Within DFT-PBEsol, TiMoRu2 (space group P4/mmm) is found to have a volume of 14 Å³ per atom.
Within HSE06@PBE, a freestanding sheet of germanium(II) sulfide (GeS) (+0.5% biaxial strain in its plane) is found to have a theoretical smallest direct gap of 2.040 eV.
PtCoSi (space group F-43m) was studied in DFT-PBEsol, where its formation energy equals -0.6 eV per atom.
A sheet of Sn2Ge2SSe3 (+0.5% biaxial strain in its plane) was studied in rev-vdW-DF2 (remark: doubtful), where its electron affinity equals 3.4 eV.
Within DFT-PBEsol, tetragonal ordered Sn0.5Ge0.5 (space group I-4m2) is found to have a lattice constant a of 5.466 Å, a lattice constant c of 3.019 Å, a density of 7.045 g/cm³, a mean distance to the nearest neighbour of 2.835 Å, a shortest distance from Ge to its first shell of neighbours of 2.835 Å and a longest distance from Ge to its first shell of neighbours of 3.019 Å.
cubic KLiTi4O8 (space group F-43m) was studied in DFT-PBE, where its lattice constant a equals 8.780 Å, its density equals 3.587 g/cm³ and its mean distance to the nearest neighbour equals 2.050 Å.
Within RPBE, rhombohedral CuBS2 (space group R3m) is found to have a theoretical band gap of 0.2 eV. Measurements on CuBS2 (I-42d) find a band gap of 3.61 eV (powder, UV-Vis diffuse reflectance).
monoclinic ordered PtGe0.125Si0.875 (space group Pm) was studied in LAK (remark: doubtful: it includes the strain energy of another functional's geometry), where its formation energy equals -0.6 eV per atom.
ScInAlN3 (space group C2/m) was studied in PET-OMAD-S (machine-learned potential), where its shear modulus (Hill average) equals 120.0 GPa, its Young's modulus (Hill average) equals 299.4 GPa, its highest zone-centre vibration of the computed cell equals 659.9 cm⁻¹, its energy relative to the Imm2 order equals -10.99 meV/atom, its Poisson's ratio (Hill average) equals 0.247 and its longitudinal speed of sound in a polycrystal equals 7.785 km/s.
Within DFT (LDA), MnCl2 (space group P-3m1) (remark: not the ground state) is found to have a volume of 21 Å³ per atom.
Within r2SCAN+rVV10, tetragonal ordered LiCl0.8Br0.2 (space group I4/mmm) (at 8 GPa) is found to have a volume of 15 Å³ per atom.
cubic NaBi2 (space group Fd-3m) was studied in PET-OMat-S (machine-learned potential), where its shear modulus (Hill average) equals 4.66 GPa, its Young's modulus (Hill average) equals 13.34 GPa, its elastic constant C11 equals 33.45 GPa, its elastic constant C12 equals 31.36 GPa, its elastic constant C44 equals 11.02 GPa and its Poisson's ratio (Hill average) equals 0.431.
rhombohedral SrAl2PbO6 (space group R32) was studied in MACE-MPA-0 (machine-learned potential), where its volume equals 11 Å³ per atom.
Within rev-vdW-DF2, monoclinic PbWS2Se2 (space group P2/m) (+0.8% uniaxial strain along [001]) is found to have a longest distance from W to its first shell of neighbours of 2.514 Å and a mean transverse strain of -0.383 %.
Within DFT (LDA), famatinite Cu3SbS4 (space group I-42m) (-3% biaxial strain in the (100) plane) is found to have a volume of 18 Å³ per atom. As measured, unstrained Cu3SbS4 (I-42m) has a volume of 19.49 Å³/atom (diffraction).
RbKCuBr4 (space group I-4m2) was studied in revPBE (remark: doubtful: the run may have ended in a false, metastable or unconverged electronic or spin state), where its magnetic moment equals 0.0 μB per atom.